First-principles data

Compound & Symmetry & Case & Method & Remark & Result & experiment \\
\hline
BiO2 & P42/mnm & started as Imma & WC & doubtful: it includes the strain energy of another functional's geometry & formation energy -1.00 eV per atom & - \\
GeSi3O8 & C2/m & -0.5% biaxial strain in the (100) plane & SevenNet-0+D3(BJ) (machine-learned potential) & - & volume 8.2 Å³ per atom & - \\
BiInNF & P3m1 & constrained to the AuBiNF lattice & PBEsol+D3(BJ) & - & calculated band gap 0.00 eV & - \\
IrRuEuP2 & P3_221 & - & PBE+U & - & net magnetic moment 1.40 μB per atom & - \\
Cd2Co6CN & P4/mmm & - & DFT (PBE) & - & density 8.811 g/cm³; mean distance to the nearest neighbour 2.081 Å; lattice constant a 3.844 Å; lattice constant c 7.708 Å; mean distance from the Co site to its 2 nearest neighbours 1.924 Å & - \\
VTi3O6 & R3 & - & CHGNet 0.3.0 (machine-learned potential) & - & volume 10.7 Å³ per atom & - \\
rock-salt TiN & Fm-3m & at 6 GPa & DFT-LDA & - & volume 8.9 Å³ per atom & TiN (Fm-3m) at ambient pressure: volume = 9.51 Å³/atom (diffraction) \\
PbHgBaSe3 & P-6 & - & DFT (PBE) & - & lattice constant a 7.609 Å; lattice constant c 5.092 Å; density 5.086 g/cm³; mean distance to the nearest neighbour 2.935 Å; shortest distance from Se to its first shell of neighbours 2.595 Å; longest distance from Se to its first shell of neighbours 2.595 Å & - \\